## Ag<sub>2</sub>TeBr<sub>6</sub> (R-3)
HSE06+D3(BJ) results
volume: 28.1 Å³ per atom

## BaSrF<sub>2</sub> (R-3m), ε<sub>biax</sub> = -1.5% in the (0001) plane
HSE12s results
remark: without LO-TO splitting
top optical phonon: 280 cm⁻¹

## Be<sub>2</sub>PbZnTe<sub>4</sub> (P3m1)
r²SCAN+D3(BJ) results
energy of formation: -0.34 eV per atom

## Zr<sub>2</sub>InN (P6<sub>3</sub>/mmc), ε<sub>biax</sub> = -1.5% in the (0001) plane
PBEsol results
lowest optical phonon at the zone centre (negative if imaginary): 65.22 cm⁻¹

## SnWSe2Te2 (P3m1)
rVV10 results
energy of formation: -0.05 eV per atom

## BaLuO2Cl (P4mm)
r2SCAN results
mean electron mass: 0.43 electron masses

## Ba2TiMnO6 (Fm-3m), on the lattice of Ba2ZrMnO6
HISS results
largest spin moment on one atom: 2.944 μB

## Al3As2Sb (I-4m2), -3% biaxial strain in the (001) plane
r2SCAN results
volume: 24.2 Å³ per atom

## MgBeZn2Te4 (R3m)
HISS results
theoretical smallest direct gap: 3.034 eV

## NbMoPt<sub>6</sub>Zn<sub>4</sub> (I4/mmm)
r2SCAN results
theoretical band gap: 0.00 eV

## rock-salt magnesium selenide (Fm-3m), under uniaxial strain of -1.5% in the [111] direction
PET-OMAD-S (machine-learned potential) results
energy relative to the unstrained cell: 1.434 meV/atom
uniaxial stress, positive in tension: -1.501 GPa

## epsilon-indium monoselenide, under uniaxial strain of -1% in the [0001] direction
r²SCAN+D3(BJ) results
theoretical smallest direct gap: 0.733 eV
measured: unstrained InSe (P-6m2): band gap 1.31 eV (4 K, near-band-edge photoluminescence peak)

## Y2S3 (R-3)
r2SCAN results
theoretical smallest direct gap: 3.005 eV
measured: Y2S3 (monoclinic, P21/m): band gap 2.58 eV

## platinum diselenide (PtSe<sub>2</sub>) (Pnnm)
WC results
theoretical band gap: 0.00 eV
measured: PtSe2 (1T, P-3m1): band gap 0.62 eV (film, bilayer, scanning tunneling spectroscopy)

## In2PSb (I-42d)
MACE-MPA-0 (machine-learned potential) results
shear modulus (Hill average): 19.38 GPa
Young's modulus (Hill average): 51.34 GPa
elastic constant C11: 64.02 GPa
elastic constant C12: 41.29 GPa
elastic constant C13: 40.99 GPa
elastic constant C33: 63.96 GPa

## Ge3N2O3 (Cmcm)
HSE06 results
bulk modulus: 180 GPa

## Zn<sub>3</sub>AsCl<sub>2</sub>I (Pm)
MACE-MPA-0+D3(BJ) (machine-learned potential) results
lowest optical phonon at the zone centre (negative if imaginary): 37.08 cm⁻¹

## LiMoOsAl (F-43m), ε<sub>biax</sub> = -2.4% in the (001) plane
MS0 results
density of states within about 0.2 eV of the Fermi level: 0.103 states/eV per atom
energy relative to the unstrained cell: 13.98 meV/atom
mean in-plane stress, positive in tension: -6.668 GPa

## TaTi<sub>2</sub>Ru<sub>3</sub> (P4/mmm)
HSE06 results
elastic constant C33: 474.4 GPa
elastic constant C44: 108.4 GPa
Poisson's ratio (Hill average): 0.286
longitudinal speed of sound in a polycrystal: 6.217 km/s
transverse speed of sound in a polycrystal: 3.403 km/s
elastic Debye temperature: 461.5 K

## CoBiS (Pmn2<sub>1</sub>), ε<sub>biax</sub> = +2.25% in the (010) plane
PBEsol results
lowest optical phonon at the zone centre (negative if imaginary): 80.64 cm⁻¹

## Ga<sub>3</sub>Al<sub>2</sub>N<sub>2</sub>P<sub>3</sub> (I-4m2)
PET-MAD-S 1.6 (machine-learned potential) results
remark: without LO-TO splitting
top optical phonon: 592 cm⁻¹

## BaIn<sub>2</sub>P<sub>2</sub> (R-3m)
vdW-DF-cx results
remark: doubtful: it includes the strain energy of another functional's geometry
energy of formation: -0.60 eV per atom

## CrSbF<sub>6</sub> (R-3), strained +4.5% in shear between [1-100] and [0001]
PET-OMat-S (machine-learned potential) results
energy relative to the unstrained cell: 2.812 meV/atom
shear stress: 1.440 GPa

## W<sub>3</sub>Sn (Pm-3n)
MS2 results
theoretical band gap: 0.00 eV